First-principles data

According to DFT-PBEsol, Ge substituting for Ga in GaSb (dopant: Ge, 25%) has a calculated E_LUMO − E_HOMO of 0.000 eV.
According to DFT-PBEsol, the (100) surface plane of tetragonal RhAuPb4 (I422, #97) (7.1-Å-thick slab) (remark: doubtful: it includes the strain energy of another functional's geometry) has a surface energy γ of 0.50 J m-2.
According to DFT-PBEsol, a neutral Ga interstitial in Ga3P2Bi (I-4m2) (30-atom cell) has a calculated E_LUMO − E_HOMO of 0.000 eV.
At the vdW-DF-cx level, a sheet of Pt2SSe2Te (P3m1) (1 layer) (remark: doubtful) shows an electron affinity (EA) of 4.73 eV.
At the DFT-HSE06 level, monoclinic Ti3VO8 (Cm, #8) shows a magnetic moment per atom of 0.08 μB per atom.
At the DFT-PBEsol level, the (001) surface plane of orthorhombic ZnSn2O5 (Cmcm, #63) (5.1-Å-thick slab) shows an electron affinity (EA) of 5.97 eV.
According to HSE06@PBE, the (010) surface plane of monoclinic LaLuO3 (P21/m, #11) (7.5-Å-thick slab) (remark: doubtful: the cells may differ in a second way, such as a distortion that only some of them made, so their differences needn't come from the stated change) has a calculated band-gap energy of 4.49 eV. When LaLuO3 (Pnma) is measured, the optical gap is 5.6 eV (at an unstated temperature, on a single crystal).
According to r2SCAN+D4, cubic CsBiO3 (Pm-3m, #221) has an atomic volume of 16.2 Å3/atom.
At the DFT (LDA) level, the (110) surface plane of monoclinic Pb5S4Te (C2/m, #12) (8.2-Å-thick slab) shows an ionization potential of 4.91 eV.
According to DFT (LDA), triclinic YInGa2Al2N6 (P1, #1) (remark: doubtful: it includes the strain energy of another functional's geometry) has a formation energy of -1.11 eV per atom.
According to DFT-r2SCAN, the (110) surface plane of tetragonal TiNbCu2 (P4mm, #99) (4.4-Å-thick slab) has a vacuum work function of 4.21 eV.
According to DFT-PBEsol, the (100) surface plane of orthorhombic Ga2AlAsSb2 (Imm2, #44) (8.5-Å-thick slab) has a mean nearest-neighbour distance of 2.550 angstrom, an extent of the slab's atomic coordinates along the surface normal of 7.023 angstrom and a minimum interatomic distance of 2.435 angstrom.
According to DFT-PBE, the (11-20) surface plane of rhombohedral KO3Br (R3m, #160) (6.0-Å-thick slab) has an electron affinity (EA) of 2.11 eV.
According to DFT-PBEsol, the (110) surface of rock-salt LaSe (Fm-3m) (6.4 Å film) has a vacuum work function of 2.48 eV.
According to DFT-PBEsol, orthorhombic TaSbNbAsO10 (Amm2, #38) (remark: doubtful) has a harmonic average of the effective mass of holes over crystal directions of 3.431 m0.
According to DFT-r2SCAN, a neutral Al vacancy defect (site 1 of 3) in tetragonal SiAl7 (P4/mmm, #123) (32-atom supercell, Si-rich conditions) (remark: doubtful) has a ΔEf of 1.04 eV.